Computed values

crystal	symmetry	case	functional	remark	result	expt.
CsNaOsO₄ (cesium sodium osmium oxide)	I-4	-1.5% biaxial strain in the (100) plane, other dimensions held	PBEsol	without LO-TO splitting	highest optical phonon frequency at Γ 889 cm-1	-
Al-Co-Pt-Ni compound Al₈CoPtNi₂	C2/m	-	PBEsol	-	density of states within about 0.4 eV of the Fermi energy 0.356 states/eV per atom; ω_max(Γ) of the simulation cell 378.2 cm-1	-
B₃As₂Sb	Imm2	+3% uniaxial strain along [010]	TM	-	theoretical band gap 0.42 eV	-
Mg-Ni-Tl compound Mg₄NiTl	I422	-	r2SCAN+rVV10	-	density of states within about 0.2 eV of the Fermi energy 0.370 states/eV per atom	-
Zr₃TaSi₄Te₄	I4mm	-	vdW-DF-C09	-	density of states within about 0.4 eV of the Fermi energy 0.299 states/eV per atom	-
Ca-Rh-Zn compound CaRhZn	Imma	-	PBEsol	-	density of states within about 0.2 eV of the Fermi energy 0.499 states/eV per atom; G_H 38.58 GPa; Hill-averaged Young's modulus 102.1 GPa; isotropically averaged Drude plasma energy 3.774 eV; directionally averaged resistivity–mean free path product 16.30 10⁻¹⁶ Ω m²; Poisson's ratio from the Hill-averaged bulk and shear moduli 0.323	-
Ti₄B₃C	Cm	-	r²SCAN	-	calculated density 4.807 g/cm^3; nearest-neighbor distance averaged over all atoms 2.033 angstrom; a 6.507 angstrom; length of lattice vector b 5.966 angstrom; c lattice constant 4.502 angstrom; lattice angle β of the conventional cell 111.2 deg	-
TiS₂ (titanium sulfide)	Pca2₁	-	MACE-MPA-0 (machine-learned potential)	-	E_form -1.10 eV atom⁻¹	TiS2 (α, P-3m1): formation enthalpy = -1.41 eV/atom (298 K)
Ti-V-W compound TiV₄W	F-43m	+2% biaxial strain in the (001) plane	PBEsol	-	atomic volume 14.2 Å3/atom	-
PdB (palladium boride)	I4/mmm	-	PBEsol	without LO-TO splitting	highest optical phonon frequency at Γ 958 cm-1	-
MoGe (molybdenum germanide)	P4/nmm	-	PBEsol	-	resistivity ρ at 300 K 18.1 μΩ-cm	-
ScYN₂ (scandium yttrium nitride)	Pmmn	-	PBEsol on HSE06 bands+SOC	-	300 K electron mobility averaged over x, y and z 539.5 cm²/Vs; one-third of the trace of the hole mobility tensor at room temperature 217.3 cm²/Vs	-
Sc6AlN7	I4/mmm	-	r²SCAN	-	theoretical band gap 0.38 eV	-
ordered Ba₀.₅Sr₀.₅Zn₂	P6/mmm	on the lattice of BaSrAu4	HSE06	-	density of states within about 0.2 eV of the Fermi energy 0.778 states/eV per atom	-
NaBeAs	P4/nmm	-	PBEsol+D3(BJ)	-	bulk modulus K 56 GPa	-
Hf₄Ge₄SeS₃	I4mm	-	PET-OMat-S (machine-learned potential)	-	speed of sound (shear waves, polycrystal) 2.884 km/s; elastic Debye temperature θ_D 363.8 K	-
CaCuGe (calcium copper germanide)	P-6m2	on the lattice of SrCuGe	HSE06	-	density of states within about 0.2 eV of the Fermi energy 0.430 states/eV per atom; Fermi velocity averaged over the Fermi surface 6.929 10⁵ m/s	-
Mg-Zr compound MgZr₃	Pm-3m	-	HSE06	-	theoretical band gap 0.00 eV	-
Mo-W-Ru compound Mo₄WRu₃	P4/mmm	on the lattice of Ti4WRu3	HSE06	-	theoretical band gap 0.00 eV	-
Cd₃Hg₂S₄Se	R3m	-	PBEsol	doubtful: the gap is so narrow that the bands may be inverted	harmonic average of the effective mass of holes over crystal directions 0.121 m0	-
KNa₂Sb (potassium sodium antimonide)	Fm-3m	-	LDA	-	atomic volume 26.6 Å3/atom	-
stannite Cu₂CdSiTe₄	I-42m	-	PET-OMAD-S (machine-learned potential)	-	bulk modulus K 53 GPa	-
Ba₂ZrSnO₆ (barium zirconium tin oxide)	Fm-3m	-	r2SCAN+SOC	doubtful: the cell and its end members may not have kept one structure	enthalpy of mixing ΔH_mix from the I4/mcm end members BaZrO₃ and BaSnO₃ -25.31 meV/atom	-
Si	P21/m	at 4 GPa	r²SCAN	-	atomic volume 19.9 Å3/atom	Si (Fd-3m) at ambient pressure: volume = 20.02 Å³/atom (298 K, diffraction)
wolframite-type ScTaO₄	-	-	PBEsol	-	atomic volume 11.6 Å3/atom	-
rock-salt TiC	Fm-3m	-	PBEsol+DMFT	-	largest persistent d-electron local moment in the paramagnet 0.028 μB; max. d-shell μ_inst 1.484 μB; quasiparticle mass enhancement 1.036	-
Si₅Sn	P3m1	-	HSE06	-	theoretical band gap 0.54 eV	-
Zr2Nb2CN	P3m1	-	BEEF-vdW	-	theoretical band gap 0.00 eV	-
MoNiCu	I4mm	-	r²SCAN	-	calculated density 9.697 g/cm^3; nearest-neighbor distance averaged over all atoms 2.524 angstrom; a 2.615 angstrom; c lattice constant 10.93 angstrom; mean distance d_avg of the 12 nearest atoms from the Mo site 2.640 angstrom	-
ordered GaP₀.₇₅As₀.₂₅	P3m1	-	SCAN+rVV10	-	atomic volume 20.7 Å3/atom	-
Ti-Ta compound Ti₃Ta	Cmcm	on the lattice of Ti3V	HSE06	-	density of states within about 0.2 eV of the Fermi energy 0.679 states/eV per atom	-
SrCd₂C₃N₆	C2/m	-	PBEsol	-	bulk modulus K 84 GPa	-